Computed values

1. CeSn3 in Pm-3m: BEEF-vdW lattice constant a 4.776 Å [measured: a = 4.722 Å (ordered Cu3Au type)]
2. CsYHgSe3 in Cmcm: r2SCAN lattice constant a 4.271 Å, lattice constant b 16.156 Å, unit-cell edge length c 11.129 Å [measured: a = 4.223, b = 15.839, c = 10.997 Å (153 K, diffraction, on the paper's own axes)]
3. Ce8Sb2S15 in I41cd: PBEsol lattice constant a 15.367 Å, unit-cell edge length c 19.372 Å [measured: a = 15.787, c = 19.799 Å (293 K, diffraction)]
4. Zr2InC MAX phase in P6_3/mmc: r2SCAN+D4 lattice constant a 3.357 Å, unit-cell edge length c 14.998 Å [measured: a = 3.34, c = 14.91 Å (MAX phase)]
5. cubic cadmium thioindate: r2SCAN0 lattice constant a 10.858 Å [measured: a = 10.82 Å]
6. alpha′-NaV2O5: revPBE+D3 lattice constant a 3.611 Å, lattice constant b 11.270 Å, unit-cell edge length c 4.735 Å [measured: a = 3.611 Å (X-ray diffraction, on the paper's own axes)]
7. CdI2-type GeI2 in P-3m1: optB88-vdW lattice constant a 4.268 Å, unit-cell edge length c 6.916 Å [measured: a = 4.249, c = 6.833 Å (hexagonal, single crystal)]
8. LuCo3B2 in P6/mmm: optB88-vdW lattice constant a 4.938 Å, unit-cell edge length c 3.017 Å [measured: a = 4.959, c = 3.035 Å (diffraction)]
9. β-sodium disulphide in P6_3/mmc: HSE06+D3 lattice constant a 4.372 Å, unit-cell edge length c 9.883 Å [measured: a = 4.494, c = 10.228 Å (X-ray rotation and powder photographs)]
10. Nb5Ge3 in I4/mcm: PBEsol lattice constant a 10.119 Å, unit-cell edge length c 5.099 Å [measured: a = 10.148, c = 5.152 Å (α, Mo5Si3 type)]
11. zinc-blende mercury(II) selenide: HSEsol lattice constant a 6.103 Å [measured: a = 6.08 Å]
12. inyoite (CaB3O3(OH)5·4H2O): optB88-vdW (remark: it relaxed far from the starting structure) lattice constant a 8.357 Å, lattice constant b 11.394 Å, unit-cell edge length c 10.908 Å, unit-cell angle β 113.12 degrees
13. Cs2Cd3Te4 in Ibam: B3LYP lattice constant a 7.050 Å, lattice constant b 13.581 Å, unit-cell edge length c 16.157 Å [measured: a = 6.667, b = 13.01, c = 15.39 Å (diffraction, on the paper's own axes)]
14. K2O2 in Cmce: PBE lattice constant a 6.810 Å, lattice constant b 7.064 Å, unit-cell edge length c 6.554 Å [measured: a = 6.736, b = 7.001, c = 6.479 Å (diffraction, on the paper's own axes)]
15. Cd4As2I3 in Pa-3: PBE0 lattice constant a 13.172 Å [measured: a = 12.993 Å (single crystal, X-ray diffraction)]
16. Li2B4O7 (LB4) in I4_1cd: optB86b-vdW lattice constant a 9.463 Å, unit-cell edge length c 10.340 Å [measured: a = 9.479, c = 10.29 Å (298 K, X-ray diffraction)]